Simulation summary

Formula; Space group; Case; Theory; Result; measured
C₄H₄N₈; P2₁/c; -; HSE06+D3; "lattice constant a 7.401 Å; lattice constant b 5.310 Å; lattice constant c 9.367 Å; density 1.624 g/cm³; mean distance to the nearest neighbour 1.182 Å; β of the conventional cell 114.3 °"; a = 7.488, b = 5.266 Å (single crystal, 93 K, single-crystal X-ray diffraction, on the paper's own axes)
CaIrInSn; Cmc21; at 2 GPa; r2SCAN; "lattice constant a 4.335 Å; lattice constant b 10.55 Å; lattice constant c 7.622 Å; density 8.872 g/cm³; mean distance to the nearest neighbour 2.785 Å; mean distance from the In site to its 10 nearest neighbours 3.081 Å"; -
ThNF; R-3m; -; HSE06; "lattice constant a 3.997 Å; lattice constant c 20.31 Å; density 9.399 g/cm³; mean distance to the nearest neighbour 2.434 Å"; a = 4.009, c = 20.229 Å
C₂₀H₁₈F₂N₂O₄; P1̄; external pressure of 0.5 GPa; rVV10; "lattice constant a 7.473 Å; lattice constant b 10.81 Å; lattice constant c 11.01 Å; density 1.651 g/cm³; mean distance to the nearest neighbour 1.184 Å; shortest distance from O to its first shell of neighbours 1.038 Å"; -
In4AlPSb4; Imm2; -; r2SCAN; "lattice constant a 4.461 Å; lattice constant b 22.58 Å; lattice constant c 6.309 Å; density 5.248 g/cm³; mean distance to the nearest neighbour 2.679 Å"; -
SrCu₂GeS₄; P3₂21; +3% strain applied along the [112̄0] axis; HSE06; "lattice constant a 6.174 Å; lattice constant c 15.17 Å; density 4.060 g/cm³; mean distance to the nearest neighbour 2.357 Å; shortest distance from Sr to its first shell of neighbours 3.103 Å; longest distance from Sr to its first shell of neighbours 3.940 Å"; unstrained SrCu2GeS4 (trigonal): density = 4 g/cm³ (directly measured, not X-ray)
Pb₂Sn₃HgTe₆; C2/m; -0.8% strain applied along the [010] axis; r2SCAN; "lattice constant a 19.88 Å; lattice constant b 4.482 Å; lattice constant c 8.975 Å; density 7.404 g/cm³; mean distance to the nearest neighbour 3.142 Å; shortest distance from Hg to its first shell of neighbours 3.144 Å"; -
Cs₂SiF₆; Fm3̄m; +2% (111) biaxial strain; HSE06; "lattice constant a 9.072 Å; density 3.633 g/cm³; mean distance to the nearest neighbour 2.033 Å; shortest distance from Si to its first shell of neighbours 1.698 Å; longest distance from Si to its first shell of neighbours 1.698 Å; strain normal to the (111) plane -1.937 %"; unstrained Cs2SiF6 (Fm-3m): a = 8.89 Å